PbSnZn2Sb4 in I-4, #82 by r²SCAN+SOC -> density of states within about 0.2 eV of the Fermi level 0.057 states/eV per atom
GaAl3P3Sb in Cm, -2% uniaxial strain along [010] by HSE06 -> lowest optical phonon at the zone centre (negative if imaginary) 64.28 cm⁻¹
27R-SiC, ε_biax = -0.8% in the (0001) plane by r2SCAN -> energy relative to the unstrained cell 2.633 meV/atom, mean in-plane stress, positive in tension -5.182 GPa
NiCoZrHf in Amm2, #38 by rev-vdW-DF2 -> density of states within about 0.2 eV of the Fermi level 0.798 states/eV per atom, mean Fermi velocity 3.052 10⁵ m/s
Sr4Sb2O in I4mm, #107 by TM (remark: doubtful) -> volume 30.2 Å³/atom
Mn3Al2Hf in P4/mmm, #123 by TASK -> magnetic moment 1.66 μB/atom
Cd6Se2TeS3 in P1, #1 by Stillinger-Weber (force field) -> volume 27.2 Å³/atom
Zn4CaSe4Te in Imm2, #44, +3% [100]/[010] shear strain by r2SCAN (remark: without LO-TO splitting) -> highest zone-center phonon 278 cm-1
VBa2O4 in I4/mmm, #139, ε_biax = +1% in the (100) plane by vdW-DF2 -> density of states within about 0.2 eV of the Fermi level 0.484 states/eV per atom, spin polarisation near the Fermi level 95.83 %, largest spin moment on one atom 0.909 μB
Al3MoHf2 in R-3m, #166 by PBEsol -> lowest optical phonon at the zone centre (negative if imaginary) 113.7 cm⁻¹, resistivity from phonons at 300 K (in the basal plane) 71.37 μΩ cm, resistivity from phonons at 300 K (along c) 30.03 μΩ cm, electron-phonon coupling constant λ 0.498, electrons' mean free path at 300 K 3.274 nm
CsIrSe2 in P63/mmc by B3LYP -> calculated band gap 2.26 eV
TiHf2Se3Te3 in P3m1, #156, +1.5% axial strain in the [11-20] direction by r²SCAN+D3(BJ) -> lowest optical phonon at the zone centre (negative if imaginary) 17.46 cm⁻¹
GaCuCl4 in I-4, #82 by LDA -> electron effective mass 0.46 m_e
Ca2AuN in R-3m by PBEsol -> elastic constant C33 110.2 GPa, elastic constant C44 32.42 GPa, Poisson's ratio (Hill average) 0.279, longitudinal speed of sound in a polycrystal 4.110 km/s, transverse speed of sound in a polycrystal 2.277 km/s, elastic Debye temperature 280.3 K
Sb2SnSe5 in P1, #1, (001)-plane biaxial strain: -2.4%, cell clamped out of plane by GW (G₀W₀@HSE06) -> calculated smallest direct gap 2.558 eV
Heusler SnPd2Y, at a pressure of 5 GPa by r²SCAN+SOC -> volume 18.5 Å³/atom [measured: SnPd2Y (Fm-3m) at ambient pressure: volume = 18.81 Å³/atom (diffraction)]
SnSi3O8 in Immm by PET-OMat-S (machine-learned potential) -> shear modulus (Hill average) 138.5 GPa, Young's modulus (Hill average) 346.4 GPa, Poisson's ratio (Hill average) 0.250, longitudinal speed of sound in a polycrystal 9.126 km/s, transverse speed of sound in a polycrystal 5.267 km/s, elastic Debye temperature 831.7 K
CdCN2 in R-3m, #166, -1.5% axial strain in the [11-20] direction by r2SCAN (remark: without LO-TO splitting) -> highest zone-center phonon 2046 cm-1
Sr2SeF2 in I4/mmm, #139 by PBEsol -> elastic constant C13 30.28 GPa, elastic constant C33 102.0 GPa, elastic constant C44 15.40 GPa, Poisson's ratio (Hill average) 0.304, longitudinal speed of sound in a polycrystal 4.278 km/s, transverse speed of sound in a polycrystal 2.270 km/s
Ca2LiPO in P4/mmm, #123 by LDA -> hole mass (harmonic mean over directions) 0.170 m_e
CdKSbCl6 in P312, #149, ε_biax = -2% in the (0001) plane by PBEsol -> volume 30.3 Å³/atom
Cu4AgAl in F-43m, #216 by PBEsol -> bulk modulus 140 GPa
LT-PtTiGe, ε_biax = -0.8% in the (001) plane by RS-DDH -> calculated band gap 1.23 eV
Ge5Si in I-4m2, #119 by r2SCAN -> volume 22.3 Å³/atom
WMo in Cmmm by PBEsol -> density of states within about 0.2 eV of the Fermi level 0.546 states/eV per atom, mean Fermi velocity 7.741 10⁵ m/s, Drude plasma energy (mean over directions) 8.136 eV, resistivity times mean free path, ρλ (mean over directions) 6.902 10⁻¹⁶ Ω m²
Zr2GaSb3 in P-4m2 by r2SCAN -> resistivity from phonons at 300 K (in the basal plane) 22.46 μΩ cm, resistivity from phonons at 300 K (along c) 150.9 μΩ cm, electron-phonon coupling constant λ 0.409, electrons' mean free path at 300 K 8.066 nm
SnInPd in F-43m, #216 by r2SCAN -> lattice constant a 6.427 Å, density 8.504 g/cm³, mean distance to the nearest neighbour 2.783 Å, mean distance from In to its 4 nearest neighbours 2.783 Å
TaP in Pnma, #62 by r2SCAN -> volume 16.2 Å³/atom
HfTi2Ga in P4/mmm by TM -> calculated band gap 0.00 eV
MoP2 in C2/m, #12 by LDA -> volume 14.2 Å³/atom
ScGaAl2N4 in P4mm, at 4 GPa by r2SCAN -> change in volume -1.617 %
WMo2Nb in Ama2, #40 by r²SCAN+SOC -> volume 16.5 Å³/atom